Calculated properties

Crystal & Symmetry & Theory & Result & measured \\
\hline
orthorhombic Sn2PbPo3 & No. 71 & r2SCAN+rVV10 & localized surface plasmon resonance quality factor −ε1/ε2 at 633 nm 0.81; solar absorptance αs (opaque) 24 %; daylight transmission at 10 nm thickness 10 %; spectral extent of optical hyperbolicity 0.00 eV; average interband dielectric loss factor ε″ over the 800–2500 nm band 65 & - \\
orthorhombic Zn2TeO3F2 & No. 62 & r2SCAN & zinc 3d occupation number per atom 9.9; barycentre of the filled part of the Zn 3d band referenced to the valence band edge Ev -3.96 eV; tellurium 5s occupation number per atom 1.4; barycentre of the filled part of the Te 5s band referenced to the valence band edge Ev -7.72 eV; tellurium 5p occupation number per atom 1.9; barycentre of the filled part of the Te 5p band referenced to the valence band edge Ev -4.03 eV & - \\
rhombohedral ReWScBa4O12 & No. 160 & r2SCAN & rhenium 5d occupation number per atom 3.8; barycentre of the filled part of the Re 5d band referenced to the valence band edge Ev -5.04 eV; oxygen 2p occupation number per atom 5.0; barycentre of the filled part of the O 2p band referenced to the valence band edge Ev -2.09 eV & - \\
hexagonal V3Pb5O12F & No. 176 & r2SCAN shifted to the HSE06 gap & optical absorption edge at 1 μm⁻¹ (direct transitions only) 4.25 eV; calculated offset of the absorption onset above the band gap 0.20 eV; optical absorption edge at 10 μm⁻¹ (direct transitions only) 4.31 eV; α_direct at λ = 589 nm 0.00 per μm; maximum theoretical PV efficiency for a 0.5-micrometer-thick absorber (direct absorption only) 0.0 % & - \\
monoclinic Fe2Na3O6 & No. 5 & r2SCAN+U & electron effective mass mn* (density of states) 12 m_e; effective density of states in the conduction band at 300 K 1e+21 cm⁻³; energy separation to the next conduction band of the same spin 0.13 eV; hole effective mass 8.4 m_e; hole density-of-states effective mass 11 m_e; effective density of states in the valence band at 300 K 8.9e+20 cm⁻³ & - \\
hexagonal close-packed rhenium & - & r2SCAN & electric field gradient Vzz at Re -6.33 ×10²¹ V/m²; EFG asymmetry (Re) 0.00; Re quadrupolar coupling magnitude 297 MHz; highest zero-field quadrupole resonance frequency of the Re nuclei 89.1 MHz & quadrupole coupling = 255.48 MHz (for Re, for ¹⁸⁷Re, at 4.2 K, by nuclear acoustic resonance) \\
Zr3Cu4Si4 & Immm & r2SCAN & average interband dielectric loss factor ε″ over the 800–2500 nm band 22 & - \\
tetragonal CuNi5Fe2 & No. 139 & r2SCAN & mean Bader charge on iron atoms 0.51 e; mean Bader charge on nickel atoms -0.19 e; mean Bader charge on copper atoms -0.10 e & - \\